Computed values

tetragonal BaO3Ti, under biaxial strain of -2.4% in the (110) plane, other dimensions fixed
functional: DFT (PBEsol)
strain-induced change in total energy: 16.38 meV per atom
direction-averaged in-plane stress σ_ip (positive for tension): -9.307 GPa

RhCuAg4 (Pmmm)
functional: DFT (PBEsol)
volume: 15.3 Å^3/atom

V2In3 (C2/m)
functional: SevenNet-l3i5 (machine-learned potential)
remark: doubtful: it relaxed to a cell whose proportions differ from the given one's by over 8%; without LO-TO splitting
top zone-centre optical mode: 308 cm⁻¹

MoV (No. 74), using the NbMo cell parameters
functional: MACE-MPA-0 (machine-learned potential)
minimum optical phonon frequency ω_min at the Γ point (imaginary modes negative): 143.5 cm⁻¹

As4GaIn6P3 (No. 160)
functional: DFT (PBEsol)
minimum optical phonon frequency ω_min at the Γ point (imaginary modes negative): 26.81 cm⁻¹

Rb2Na2HfTe4 (C222), on the lattice of Cs2Na2HfTe4
functional: DFT (r2SCAN)
mean nearest-neighbour distance: 3.067 angstrom
Rb-site bond length averaged over the 14 nearest neighbours: 4.379 angstrom

BKO2 (No. 122)
functional: SCAN+rVV10
volume: 9.9 Å^3/atom
expt.: BKO2 (R-3c): volume = 14.37 Å³/atom (diffraction)

MoMn2Al (Fm-3m)
functional: PBEsol+SOC
remark: doubtful
total magnetic moment per atom: 1.05 μB per atom

MgO4Zn3 (No. 166), at a pressure of 4 GPa
functional: DFT (r2SCAN)
volume: 9.4 Å^3/atom

Sc3GaN4 (C2/m)
functional: TM
volume: 11.0 Å^3/atom

Al3Cu2NiY3 (No. 189)
functional: DFT (PBEsol)
volume: 18.3 Å^3/atom

Ti3Zr (Cmmm), on the lattice of Sc3Zr
functional: DFT (r2SCAN)
remark: doubtful
mean nearest-neighbour distance: 3.229 angstrom
Ti-site bond length averaged over the 12 nearest neighbours: 3.248 angstrom

CdMg2S5Zn2 (No. 119), under biaxial strain of +3% in the (001) plane, other dimensions fixed
functional: DFT (PBEsol)
theoretical minimum vertical band gap: 1.972 eV

Nb2PtSi2 (Immm)
functional: DFT (r2SCAN)
D_calc: 9.497 g cm⁻³
mean nearest-neighbour distance: 2.480 angstrom
a: 3.771 angstrom
unit cell dimension b: 5.227 angstrom
cell parameter along the c axis: 7.756 angstrom
Pt-site bond length averaged over the 4 nearest neighbours: 2.382 angstrom

Al2O6W (No. 162), at a pressure of 5 GPa
functional: DFT (r2SCAN)
volumetric strain: -1.770 %

MgNi2In (P63/mmc)
functional: SevenNet-0 (machine-learned potential)
remark: without LO-TO splitting
top zone-centre optical mode: 272 cm⁻¹